Computed values

Task: estimate the PBE result for ScGaBi2O6 (No. 146) (uniaxial strain ∥ [11-20]: +0.8%).
Answer: lattice constant c 14.31 Å, density 7.788 g/cm³, mean distance to the nearest neighbour 2.072 Å, shortest distance from Sc to its first shell of neighbours 2.054 Å, longest distance from Sc to its first shell of neighbours 2.233 Å and mean transverse strain -0.263 %

Task: estimate the PBEsol result for InAlAsSb (P3m1) (+1.5% biaxial strain in the (10-10) plane).
Answer: lattice constant c 7.189 Å, density 4.822 g/cm³, mean distance to the nearest neighbour 2.572 Å, shortest distance from Sb to its first shell of neighbours 2.660 Å, longest distance from Sb to its first shell of neighbours 2.850 Å and strain normal to the (10-10) plane -1.065 %

Q: What does PBEsol give for tetragonal BaTiO3 (No. 99) (-3% (100) biaxial strain)?
A: The lattice constant c is 3.939 Å, the density is 6.319 g/cm³, the mean distance to the nearest neighbour is 2.089 Å, the shortest distance from Ti to its first shell of neighbours is 1.880 Å, the longest distance from Ti to its first shell of neighbours is 2.059 Å and the strain normal to the (100) plane is 2.150 %.
Experiment gives unstrained BaTiO3 (perovskite, P4mm) a density of 6.02 g/cm³. Experiment gives unstrained BaTiO3 (tetragonal perovskite, P4mm) a = 3.992, c = 4.038 Å (300 K, high-resolution XRD).

Task: estimate the rVV10 result for ordered W0.5Mo0.5O3 (No. 38) (remark: doubtful).
Answer: lattice constant c 14.35 Å

Q: What does rev-vdW-DF2 give for BSb (No. 194) (remark: doubtful)?
A: The lattice constant c is 7.778 Å.

Q: What does LDA give for In2GaN3 (No. 164) (+1.5% (10-10) biaxial strain)?
A: The lattice constant c is 7.897 Å, the density is 8.256 g/cm³, the mean distance to the nearest neighbour is 2.181 Å, the shortest distance from Ga to its first shell of neighbours is 2.093 Å, the longest distance from Ga to its first shell of neighbours is 2.211 Å and the strain normal to the (10-10) plane is -1.119 %.

Task: estimate the PBEsol result for NbCrSe2 (No. 187) (+1% (10-10) biaxial strain) (remark: not the ground state).
Answer: lattice constant c 8.336 Å, density 6.088 g/cm³, mean distance to the nearest neighbour 2.506 Å, shortest distance from Nb to its first shell of neighbours 2.574 Å, longest distance from Nb to its first shell of neighbours 2.583 Å and strain normal to the (10-10) plane -0.484 %

Q: What does PBEsol give for ordered CsTlBr0.5Cl2.5 (No. 107) (uniaxial strain ∥ [100]: -1.2%)?
A: The lattice constant c is 11.32 Å, the density is 4.490 g/cm³, the mean distance to the nearest neighbour is 2.873 Å, the shortest distance from Tl to its first shell of neighbours is 2.605 Å, the longest distance from Tl to its first shell of neighbours is 3.082 Å and the mean transverse strain is 0.469 %.

Task: estimate the PBE result for LaScBiAlO6 (No. 146) (uniaxial strain ∥ [1-100]: -3.6%).
Answer: lattice constant c 14.02 Å, density 6.487 g/cm³, mean distance to the nearest neighbour 2.028 Å, shortest distance from Sc to its first shell of neighbours 2.062 Å, longest distance from Sc to its first shell of neighbours 2.242 Å and mean transverse strain 1.149 %

Task: estimate the PBE result for ordered Ta0.5Nb0.5Co3 (No. 123) (-1.2% (100) biaxial strain).
Answer: lattice constant c 7.175 Å, density 11.02 g/cm³, mean distance to the nearest neighbour 2.536 Å, shortest distance from Ta to its first shell of neighbours 2.539 Å, longest distance from Ta to its first shell of neighbours 2.569 Å and strain normal to the (100) plane 1.127 %

Task: estimate the PBEsol result for ordered In0.2Ga0.8P0.2Sb0.8 (No. 160) (+2% (10-10) biaxial strain).
Answer: lattice constant c 53.80 Å, density 5.273 g/cm³, mean distance to the nearest neighbour 2.614 Å, shortest distance from In to its first shell of neighbours 2.564 Å, longest distance from In to its first shell of neighbours 2.759 Å and strain normal to the (10-10) plane -1.436 %

Q: What does r2SCAN give for BaZnAsF (No. 129) (uniaxial strain ∥ [100]: -1.6%)?
A: The lattice constant c is 9.630 Å, the density is 5.790 g/cm³, the mean distance to the nearest neighbour is 2.590 Å, the shortest distance from F to its first shell of neighbours is 2.622 Å, the longest distance from F to its first shell of neighbours is 2.634 Å and the mean transverse strain is 0.433 %.
As measured, unstrained BaZnAsF (tetragonal ZrCuSiAs-type, P4/nmm) has a = 4.238, c = 9.528 Å (300 K, powder XRD).

Task: estimate the r2SCAN result for LuAlO3 (No. 194) (-1.5% (10-10) biaxial strain).
Answer: lattice constant c 11.32 Å, density 7.431 g/cm³, mean distance to the nearest neighbour 1.907 Å, shortest distance from Al to its first shell of neighbours 1.800 Å, longest distance from Al to its first shell of neighbours 1.972 Å and strain normal to the (10-10) plane 1.524 %
In experiments on unstrained LuAlO3 (P63/mmc), a = 3.614, c = 10.5 Å. In experiments on unstrained LuAlO3 (perovskite, Pnma), the density is 8.34 g/cm³ (single crystal).

Task: estimate the PBEsol result for Pb2HfTiO6 (P4mm) (remark: doubtful).
Answer: lattice constant c 8.250 Å and mean distance from the Hf site to its 5 nearest neighbours 2.021 Å

Task: estimate the PBEsol result for t-ZrO2 (uniaxial strain ∥ [100]: +2%).
Answer: lattice constant c 5.169 Å, density 6.103 g/cm³, mean distance to the nearest neighbour 2.076 Å, shortest distance from O to its first shell of neighbours 2.066 Å, longest distance from O to its first shell of neighbours 2.096 Å and mean transverse strain -0.641 %
Experimentally, unstrained ZrO2 (tetragonal, P42/nmc) has a = 3.596, c = 5.189 Å and a density of 6.05 g/cm³ (ceramic, Y2O3-stabilised (Y-TZP)).

Q: What does PBEsol give for CsSnI2Br perovskite (No. 123) (uniaxial strain ∥ [100]: -1.5%)?
A: The lattice constant c is 5.748 Å, the density is 4.488 g/cm³, the mean distance to the nearest neighbour is 3.215 Å, the shortest distance from Br to its first shell of neighbours is 2.874 Å, the longest distance from Br to its first shell of neighbours is 2.874 Å and the mean transverse strain is 0.037 %.

Task: estimate the PBEsol result for α-cristobalite SiO2 (P41212) (-1.2% uniaxial strain along [100]).
Answer: lattice constant c 7.020 Å, density 2.259 g/cm³, mean distance to the nearest neighbour 1.620 Å, shortest distance from Si to its first shell of neighbours 1.620 Å, longest distance from Si to its first shell of neighbours 1.621 Å and mean transverse strain -0.101 %
As measured, unstrained SiO2 (cristobalite, P41212) has a density of 2.3 g/cm³ (listed as specific gravity). As measured, unstrained SiO2 (α cristobalite, P41212) has a = 4.97, c = 6.92 Å.

Task: estimate the PBE result for Sn3SiO8 (R-3) (-1.5% biaxial strain in the (10-10) plane).
Answer: lattice constant c 8.782 Å, density 6.924 g/cm³, mean distance to the nearest neighbour 1.912 Å, shortest distance from Si to its first shell of neighbours 1.821 Å, longest distance from Si to its first shell of neighbours 1.858 Å and strain normal to the (10-10) plane 1.061 %

Q: What does PBEsol give for α-quartz-type GaAsO4 (+0.8% (10-10) biaxial strain)?
A: The lattice constant c is 11.59 Å, the density is 4.130 g/cm³, the mean distance to the nearest neighbour is 1.729 Å, the shortest distance from O to its first shell of neighbours is 1.706 Å, the longest distance from O to its first shell of neighbours is 1.844 Å and the strain normal to the (10-10) plane is -0.647 %.
In the lab, unstrained GaAsO4 (P3121) shows a = 4.997, c = 11.386 Å (experimental value quoted from Cambon et al.). In the lab, unstrained GaAsO4 (hexagonal, P3121) shows a density of 4.2 g/cm³ (calculated from X-ray cell).

Task: estimate the PBE result for tetragonal FeSi2 (uniaxial strain ∥ [100]: -0.75%).
Answer: lattice constant c 5.160 Å, density 4.930 g/cm³, mean distance to the nearest neighbour 2.353 Å, shortest distance from Fe to its first shell of neighbours 2.375 Å, longest distance from Fe to its first shell of neighbours 2.375 Å and mean transverse strain 0.136 %
In the lab, unstrained FeSi2 (ferdisilicite (tetragonal), P4/mmm) shows a density of 4.99 g/cm³. In the lab, unstrained FeSi2 (tetragonal, P4/mmm) shows a = 2.69, c = 5.134 Å.

Q: What does PBEsol give for Sr3TiMoO7 (No. 107) (uniaxial strain ∥ [100]: +1.6%)?
A: The lattice constant c is 20.45 Å, the density is 5.479 g/cm³, the mean distance to the nearest neighbour is 2.105 Å, the shortest distance from Mo to its first shell of neighbours is 1.942 Å, the longest distance from Mo to its first shell of neighbours is 2.056 Å and the mean transverse strain is -0.360 %.

Task: estimate the PBE result for ordered Ti2In0.5Al0.5O (No. 187) (+0.8% (10-10) biaxial strain).
Answer: lattice constant c 14.32 Å, density 5.452 g/cm³, mean distance to the nearest neighbour 2.329 Å, shortest distance from In to its first shell of neighbours 2.973 Å, longest distance from In to its first shell of neighbours 3.016 Å and strain normal to the (10-10) plane -0.591 %

Task: estimate the PBEsol result for ordered GaAs0.8Sb0.2 (No. 160) (uniaxial strain ∥ [0001]: -2.4%).
Answer: lattice constant c 48.68 Å, density 5.438 g/cm³, mean distance to the nearest neighbour 2.441 Å, shortest distance from Sb to its first shell of neighbours 2.554 Å, longest distance from Sb to its first shell of neighbours 2.607 Å and mean transverse strain 0.522 %

Task: estimate the PBEsol result for YSc2GaN4 (No. 139) (-1% (100) biaxial strain).
Answer: lattice constant c 8.738 Å, density 5.488 g/cm³, mean distance to the nearest neighbour 2.149 Å, shortest distance from Sc to its first shell of neighbours 2.181 Å, longest distance from Sc to its first shell of neighbours 2.319 Å and strain normal to the (100) plane 0.687 %

Task: estimate the PBE result for Ir2ZnSi2 (No. 164) (+1% (0001) biaxial strain) (remark: doubtful).
Answer: lattice constant c 5.310 Å and strain normal to the (0001) plane -2.665 %

Task: estimate the PBE result for ordered Hg0.5Zn0.5S0.5Te0.5 (No. 160) (uniaxial strain ∥ [11-20]: +0.5%).
Answer: lattice constant c 42.84 Å, density 6.290 g/cm³, mean distance to the nearest neighbour 2.568 Å, shortest distance from Te to its first shell of neighbours 2.666 Å, longest distance from Te to its first shell of neighbours 2.808 Å and mean transverse strain -0.188 %

Task: estimate the PBEsol result for GeSi3 (P-4m2) (+2% biaxial strain in the (100) plane).
Answer: lattice constant c 5.589 Å, density 3.065 g/cm³, mean distance to the nearest neighbour 2.385 Å, shortest distance from Si to its first shell of neighbours 2.370 Å, longest distance from Si to its first shell of neighbours 2.427 Å and strain normal to the (100) plane -0.891 %

Q: What does PBEsol give for Ga3V3N8 (No. 174) (uniaxial strain ∥ [11-20]: +0.8%)?
A: The lattice constant c is 3.132 Å, the density is 4.370 g/cm³, the mean distance to the nearest neighbour is 1.790 Å, the shortest distance from V to its first shell of neighbours is 1.731 Å, the longest distance from V to its first shell of neighbours is 1.869 Å and the mean transverse strain is -0.302 %.

Task: estimate the PBE+D3(BJ) result for WS2 (No. 194) (uniaxial strain ∥ [11-20]: +1.2%).
Answer: lattice constant c 12.11 Å, density 7.827 g/cm³, mean distance to the nearest neighbour 2.404 Å, shortest distance from W to its first shell of neighbours 2.404 Å, longest distance from W to its first shell of neighbours 2.414 Å and mean transverse strain -0.205 %
In the lab, unstrained WS2 (hexagonal 2H, P63/mmc) shows a = 3.153, c = 12.343 Å (powder, 300 K, X-ray PDF refinement). In the lab, unstrained WS2 (tungstenite, hexagonal, P63/mmc) shows a density of 7.5 g/cm³ (283 K).

Task: estimate the PBEsol result for ordered SrHf0.5Ti0.5O3 (No. 123) (-0.5% (100) biaxial strain).
Answer: lattice constant c 3.999 Å, density 6.507 g/cm³, mean distance to the nearest neighbour 2.131 Å, shortest distance from Hf to its first shell of neighbours 1.999 Å, longest distance from Hf to its first shell of neighbours 2.045 Å and strain normal to the (100) plane 0.339 %

Q: What does PBEsol give for Ruddlesden-Popper Sr2SnO4 (No. 139) (+2.4% (100) biaxial strain)?
A: The lattice constant c is 12.86 Å, the density is 5.534 g/cm³, the mean distance to the nearest neighbour is 2.169 Å, the shortest distance from Sr to its first shell of neighbours is 2.453 Å, the longest distance from Sr to its first shell of neighbours is 2.453 Å and the strain normal to the (100) plane is -1.184 %.
Measurements on unstrained Sr2SnO4 (K2MgF4 type, I4/mmm) find a = 4.037, c = 12.53 Å.

Task: estimate the PBEsol result for La2ScAlO6 (No. 87) (uniaxial strain ∥ [100]: +2%).
Answer: lattice constant c 7.816 Å, density 6.181 g/cm³, mean distance to the nearest neighbour 2.030 Å, shortest distance from Al to its first shell of neighbours 1.873 Å, longest distance from Al to its first shell of neighbours 1.941 Å and mean transverse strain -0.470 %